First-principles data

Compound, Space group, Case, Functional, Remark, Top optical phonon [cm⁻¹], observed
tetragonal VTa₂B₂, "P4/mbm, #127", -, PET-OMAD-S (machine-learned potential), without LO-TO splitting, 653, -
hexagonal Y₂In, "P6₃/mmc, #194", +2.4% [1-100] uniaxial strain, PET-OMat-S (machine-learned potential), without LO-TO splitting, 158, -
cubic ZnO, "Pm-3n, #223", -, PBEsol, without LO-TO splitting, 644, "ZnO (P63mc): highest zone-centre phonon 552 cm⁻¹ (the silent B1 mode, at 10 K, by inelastic neutron scattering, on a single crystal)"
M'-YTaO₄, -, shear strain of +4.5% between the [010] and [100] directions, r2SCAN, without LO-TO splitting, 818, "unstrained YTaO4 (M' (modified monoclinic), P2/c): highest zone-centre phonon 818 cm⁻¹ (powder, Raman-active modes only, Raman spectroscopy)"
orthorhombic ZrSc₂Pt₃Pd₃In₃, "Imm2, #44", "under biaxial strain of +2% in the (100) plane, other dimensions fixed", r2SCAN, without LO-TO splitting, 202, -
tetragonal Zr₂PdSb₃, "P-4m2, #115", (001) in-plane biaxial strain of +3%, r2SCAN, without LO-TO splitting, 179, -
orthorhombic ordered Cd₀.₂₅Zn₀.₇₅Se₀.₂₅Te₀.₇₅, "Amm2, #38", (010) in-plane biaxial strain of +1%, PBEsol, without LO-TO splitting, 194, -
orthorhombic PbCd₂S₃, "Imm2, #44", -, r2SCAN, without LO-TO splitting, 286, -
tetragonal InAgCu₂Sn₈, "I4/mmm, #139", -, r2SCAN, without LO-TO splitting, 150, -
monoclinic La₂Ag₃Ga, "Cm, #8", -, PBEsol, without LO-TO splitting, 178, -
triclinic AgBi₃S₆, "P-1, #2", -1.6% [010] uniaxial strain, PBEsol, without LO-TO splitting, 341, -
orthorhombic ordered Zn₀.₅Cd₀.₂₅Hg₀.₂₅S₀.₇₅Se₀.₂₅, "Amm2, #38", (100) in-plane biaxial strain of +0.75%, PET-OMat-S (machine-learned potential), without LO-TO splitting, 279, -
Ge2SeTe, R3m, +3% uniaxial strain along [1-100], r²SCAN+rVV10, without LO-TO splitting, 213, -
tetragonal BeZnTe₂, "P-4m2, #115", -1.6% [110] uniaxial strain, PBEsol, without LO-TO splitting, 475, -
AlB2N3, P63mc, -, r2SCAN, without LO-TO splitting, 1257, -
tetragonal BaAgGa₃, "I4mm, #107", (001) in-plane biaxial strain of +2.4%, PBEsol, without LO-TO splitting, 168, -